Simulation summary

1. orthorhombic tridymite (silicon(IV) oxide) [C2221, No. 20]: MACE-MPA-0 (machine-learned potential) volume 15.8 A^3/atom [expt.: volume 15.08 Å³/atom (diffraction)]
2. InO3Sc [R32, No. 155]: PBEsol0 theoretical min. direct gap 5.209 eV
3. In2NP [R3m, No. 160], +1% isotropic strain within the (0001) plane: PBE volume 21.3 A^3/atom
4. AsBiF12Li2 [P-1, No. 2]: PBEsol me* 1.88 m_0
5. Bi2GaIn [R3m, No. 160], +1.6% isotropic strain within the (0001) plane: PBE density of states N(E) averaged over approximately EF ± 0.2 eV 0.110 states/eV per atom
6. Ge2Se3Sn2Te [P4/mmm, No. 123], pressure: 1 GPa: WC volume 24.8 A^3/atom
7. C5Ta4W [I4/m, No. 87], [001] axis strained uniaxially by +4.5%: PBE strain averaged over the two transverse directions -0.729 %
8. elemental ruthenium [Fm-3m, No. 225]: PBEsol elastic constant C44 264.4 GPa, VRH Poisson's ratio 0.253, longitudinal sound speed in the polycrystalline material 6.949 km/s, isotropic aggregate VS 3.997 km/s, θD from the mean sound velocity 556.9 K [expt.: Ru (P63/mmc): Poisson's ratio 0.245 (single crystal, Hill average of measured single-crystal constants), longitudinal speed of sound 6530 m/s; Ru (hcp, P63/mmc): transverse speed of sound 3740 m/s; Ru (hexagonal, P63/mmc): Debye temperature 600 K]
9. BRu6Si2 [P-62m, No. 189], constrained to the Ni6BSi2 lattice: PBE density of states N(E) averaged over approximately EF ± 0.2 eV 0.710 states/eV per atom
10. AgIn2 [R3m, No. 160], pressure: 2 GPa: PET-MAD-S 1.6 (machine-learned potential) volume 21.8 A^3/atom [expt.: AgIn2 (I4/mcm) at ambient pressure: volume 22.17 Å³/atom (diffraction)]
11. CoGa5In5La2 [I-4m2, No. 119]: PET-OMat-S (machine-learned potential) enthalpy of formation -0.28 eV per atom
12. Se6Te2V3Zr [Pm, No. 6], constrained to the Hf3ZrSe6Te2 lattice: LDA density of states N(E) averaged over approximately EF ± 0.4 eV 0.748 states/eV per atom, spin polarisation in the vicinity of the Fermi level 57.87 %, largest on-site spin moment 1.352 μ_B
13. lanthanum sesquioxide [P6/mmm, No. 191], -2% isotropic strain within the (0001) plane: PBE volume 22.6 A^3/atom [expt.: unstrained La2O3 (Ia-3): volume 18.62 Å³/atom (diffraction)]
14. Hf2IrNbO8 [Cmm2, No. 35]: PBE theoretical Eg 0.35 eV
15. Al2GaIn2Sb5 [R3m, No. 160], [1-100] axis strained uniaxially by +0.5%: PBE theoretical Eg 0.00 eV
16. In2PSb [R3m, No. 160]: PET-OMat-S (machine-learned potential) bulk modulus 44 GPa